First-principles data

| crystal | symmetry | functional | volume [Å³/atom] | expt. |
|---|---|---|---|---|
| LiPd2F5 | Cc | r2SCAN | 12.6 | - |
| BrI3Nb | Cm | r2SCAN+D4 | 35.5 | - |
| Ta3W3Ge2 | R32 | r2SCAN | 16.0 | - |
| Fe2IrRh | Fm-3m | r2SCAN | 13.3 | - |
| HgSe | Pnma | optB86b-vdW | 27.2 | HgSe (F-43m): volume 27.98 Å³/atom (diffraction) |
| EuF3HMg | Cmc2_1 | r2SCAN | 12.9 | - |
| NiSeTe | P2_1/c | r2SCAN | 21.1 | - |
| Li3O8V5 | R-3m | r2SCAN | 8.9 | - |